Ru6Ge2Si (P-6) | SOGGA | formation energy per atom -0.1 eV/atom
Fe2RuCd3 (P4/mmm) | HSEsol (remark: doubtful: the cell isn't fully relaxed) | net spin moment 1.1 μB per atom
Cs2NaInBr2Cl4 (I4/mmm) | r2SCAN | mean electronic dielectric constant ε∞ 2.865 | zero-frequency electronic refractive index (directional average) 1.692 | double refraction (ne − no) 0.026
AgInSe (Cmcm) | PBEsol (remark: without LO-TO splitting) | maximum zone-center phonon frequency (no LO-TO splitting) 179 cm⁻¹
GaBP2 (P3m1) | HSE06 | theoretical band gap 0.8 eV
Mn3Cu (Pm-3m), on the lattice of Mn3Pt | PBEsol+DMFT | highest long-lived on-site d-electron moment in the paramagnetic (PM) phase 2.388 μB | largest instantaneous d-electron local moment 2.950 μB
La2AsTe (P4/mmm) | r²SCAN+D3(BJ) | mean atomic volume 31 Å³/atom
Na2TlPSe4 (I-42m) | HSE12s | mean atomic volume 29 Å³/atom
Ba8SbAs3 (Amm2) | r²SCAN+SOC | mean atomic volume 40 Å³/atom
half-Heusler NbIrGe, -3% uniaxial strain along [111] | r2SCAN | energy difference ΔE with respect to the unstrained lattice 13.98 meV per atom | tension-positive uniaxial stress -8.282 GPa
Ga7P3As3Sb (R3m), -1.2% uniaxial strain along [0001] | MACE-MPA-0 (machine-learned potential) | mean atomic volume 23 Å³/atom
CdWN2 (P63/mmc) | r2SCAN | density of states within about 0.2 eV of the Fermi energy 0.114 states/eV per atom
Hf3VC4 (Pm-3m) | RPA@r²SCAN | formation energy per atom -0.8 eV/atom
TaNbPdNi (P4mm) | PBEsol | lowest q = 0 optical phonon frequency ν_opt (minus sign if imaginary) 127.7 cm⁻¹ | phonon-induced electrical resistivity parallel to the basal plane at 300 K 20.62 μΩ cm | c-axis electron-phonon resistivity at 300 K 25.20 μΩ cm | electron-phonon coupling strength λ 0.506 | electron mean free path at 300 K 7.209 nm
LuAlBr6 (C2) | PET-OMat-S+D3(BJ) (machine-learned potential) | shear modulus (VRH average) 8.61 GPa | VRH-averaged elastic modulus E 21.85 GPa | ω_max(Γ) of the simulation cell 296.9 cm⁻¹ | Voigt-Reuss-Hill Poisson ratio ν_VRH 0.269
Rb2PoBr6 (I4/m) | LAK | mean atomic volume 36 Å³/atom
MgZnPoTe (Cc) | HSE06 | theoretical lowest direct bandgap 1.875 eV
MgLaPd2 (P4/mmm) | r2SCAN | mean atomic volume 20 Å³/atom
Ca2PtB (R3m) | rev-vdW-DF2 (remark: doubtful: it includes the strain energy of another functional's geometry) | formation energy per atom -0.4 eV/atom
Ca2RuRhGe2 (P-4m2) | PBEsol+DMFT | highest long-lived on-site d-electron moment in the paramagnetic (PM) phase 0.073 μB | largest instantaneous d-electron local moment 1.424 μB | effective mass enhancement 1.050
Be3ZnO4 (I-42m) | PET-MAD-S 1.6 (machine-learned potential) | lattice thermal conductivity at 300 K, averaged over x, y and z 37.39 W/(m K) | 300 K lattice thermal conductivity (LTC) transverse to the c axis 39.77 W/(m K) | c-axis component of the lattice thermal conductivity tensor at 300 K 32.63 W/(m K) | average κL at 300 K (isotopically pure) 39.34 W/(m K)
InGa6As5Sb2 (Imm2), +2% biaxial strain in the (001) plane | r2SCAN | maximum distance from As to its first-shell neighbors 2.634 Å | ε⊥ (normal to the (001) plane) -1.817 %
Mg2Pb3S5 (R-3m) | PBEsol (remark: without LO-TO splitting) | maximum zone-center phonon frequency (no LO-TO splitting) 317 cm⁻¹
ordered MgSe0.5Te0.5 (R-3m), at 4 GPa | r2SCAN | volume strain εV -5.934 %
chalcopyrite AgAlS2, at 1 GPa | HSE06 | theoretical lowest direct bandgap 2.895 eV [experimental value: AgAlS2 (chalcopyrite, I-42d) at ambient pressure: band gap 3.13 eV]
ordered PbSe0.5Te0.5 (R-3m) | PBEsol | a-axis length 4.434 Å | length of lattice vector c 21.71 Å | ρ_calc 8.369 g cm⁻³ | avg. NN distance rNN 3.102 Å
Rb4AuICl2 (P2/m) | r2SCAN | mean atomic volume 41 Å³/atom
2H-MoTe2 | r²SCAN+rVV10 | a-axis length 3.546 Å | length of lattice vector c 14.20 Å | ρ_calc 7.539 g cm⁻³ | avg. NN distance rNN 2.724 Å | shortest Te nearest-neighbour distance 2.724 Å | maximum distance from Te to its first-shell neighbors 2.724 Å [experimental value: a = 3.518, c = 13.974 Å (2H, literature diffraction data), density 7.7 g/cm³]
CsZnP (P-6m2) | MACE-MPA-0+D3(BJ) (machine-learned potential) (remark: without LO-TO splitting) | maximum zone-center phonon frequency (no LO-TO splitting) 284 cm⁻¹
ordered Sr0.75Ca0.25Br2 (I4/mmm) | HSE12s | electron band mass 0.34 m_0
ordered ZnGeP0.5As1.5 (C2) | MACE-MPA-0 (machine-learned potential) | mean atomic volume 23 Å³/atom
CuInSn (Ima2) | r2SCAN | formation energy per atom 0.1 eV/atom